Calculated properties

PBEsol gives rhombohedral Pb4CdSe2Te3 in R3m a volume of 30.0 Å³ per atom. r2SCAN gives tetragonal YLuTaAsO8 in I-4m2 a volume of 13.6 Å³ per atom. r2SCAN gives Pd3Ga2 in I4/mmm a volume of 14.6 Å³ per atom. r²SCAN+D3(BJ) predicts that ZnIn2 in Cmmm has a volume of 21.8 Å³ per atom. PET-OMat-S+D3(BJ) (machine-learned potential) predicts that monoclinic BaAg2SnS2Se2 in C2 (under biaxial strain of +1% in the (001) plane) has a volume of 26.4 Å³ per atom. SevenNet-l3i5 (machine-learned potential) predicts that tetragonal Zn2SSe in I41/amd (at a pressure of 2 GPa) has a volume of 17.7 Å³ per atom. EAM (force field) gives tetragonal Cu2NiPt in P4/mmm a volume of 11.7 Å³ per atom. WC gives Ga2AlP3 in I-4m2 (-0.75% biaxial strain in the (001) plane) a volume of 20.4 Å³ per atom. PBEsol gives orthorhombic Sc4Zn3CdSn4 in Imm2 a volume of 19.9 Å³ per atom. PET-OMAD-S+D3(BJ) (machine-learned potential) predicts that cubic Ga8SbP7 in F-43m has a volume of 20.4 Å³ per atom. PBEsol predicts that half-Heusler ZrIrSb (under biaxial strain of -2.4% in the (001) plane) has a volume of 20.2 Å³ per atom. PBEsol gives ω-Nb in P6/mmm a volume of 17.8 Å³ per atom. In experiments on Nb (Im-3m), the volume is 17.98 Å³/atom (diffraction). r²SCAN+D3(BJ) gives trigonal CsSrInCl6 in P312 a volume of 36.2 Å³ per atom. HSE06 gives cubic Ni3Sb in Pm-3m a volume of 12.5 Å³ per atom. In experiments on Ni3Sb (Pmmn), the volume is 13.02 Å³/atom (diffraction). r2SCAN gives tetragonal Hf2IrPtCu2Al2 in P-4m2 a volume of 15.4 Å³ per atom. r2SCAN predicts that cubic VPt2Al in Fm-3m has a volume of 14.8 Å³ per atom.